When AlV7 in #65 is calculated with DFT-PBEsol, the volume is 13.2 Å³/atom.

We ran vdW-DF2 on CaMg2O6W in #146 and found that its volume is 12.2 Å³/atom.

When Bi2La in #62 is calculated with DFT-PBEsol, the volume is 30.8 Å³/atom.

We ran r2SCAN+SOC on Ta2ZrC3 in P4/nmm and found that its volume is 11.7 Å³/atom.

When Ge2TiZr in #10 is calculated with PET-OMat-S (machine-learned potential), the volume is 17.8 Å³/atom.

When BeCd3SeTe3 in #38 is calculated with MACE-MPA-0 (machine-learned potential), the volume is 31.1 Å³/atom.

When Hf3S8Sr2 in #12 (at 4 GPa) is calculated with DFT (r2SCAN), the volume is 24.0 Å³/atom.

Experiment gives unstrained Ge2Hf (Cmcm) a volume of 18.03 Å³/atom (diffraction). We ran hybrid DFT (HSE06) on Ge2Hf in #63 (-0.75% (001) biaxial strain) and found that its volume is 17.6 Å³/atom.

We ran GAM on LaPd2Y in #38 (remark: doubtful: it relaxed to a cell whose proportions differ from the given one's by over 8%) and found that its volume is 25.3 Å³/atom.

When Pb3Se4Zn in #38 is calculated with WC, the volume is 26.7 Å³/atom.

We ran r2SCAN+D3(BJ)+SOC on HfRh2Zn in Fm-3m and found that its volume is 14.9 Å³/atom.

We ran AM05 on CaLa2AgAl3Ge2 in Amm2 and found that its volume is 22.0 Å³/atom.

We ran AM05 on SSeSn4Te2 in #166 (at 1.5 GPa) and found that its volume is 27.2 Å³/atom.

We ran r2SCAN+D3(BJ)-ATM on AgBiCl6Fr2 in #225 and found that its volume is 31.5 Å³/atom.

When C2InSZr4 in #187 is calculated with SevenNet-0 (machine-learned potential), the volume is 17.1 Å³/atom.

When Ga2S2Se in #9 is calculated with PET-OMat-S (machine-learned potential), the volume is 24.4 Å³/atom.

We ran HSEsol on antiperovskite Sr3SnO in Pm-3m (-2.4% biaxial strain in the (001) plane) and found that its volume is 25.5 Å³/atom.

When Sr4Sb2O in I4mm is calculated with DFT (r2SCAN), the volume is 30.7 Å³/atom.

We ran DFT-PBEsol on CaGeRh3Sn in #187 and found that its volume is 18.1 Å³/atom.

When Ag2CuSi in #123 is calculated with DFT-PBEsol, the volume is 14.9 Å³/atom.

When Li3Te4V in #215 is calculated with DFT (r2SCAN), the volume is 35.6 Å³/atom.

When Au2InSb in #166 is calculated with PET-OMat-S (machine-learned potential) (remark: doubtful: it relaxed to a cell whose proportions differ from the given one's by over 8%), the volume is 23.8 Å³/atom.

When LuNbSe4 in #13 is calculated with DFT (r2SCAN), the volume is 24.4 Å³/atom.

When SbVZr in #139 is calculated with r2SCAN+D3(BJ)-ATM, the volume is 19.3 Å³/atom.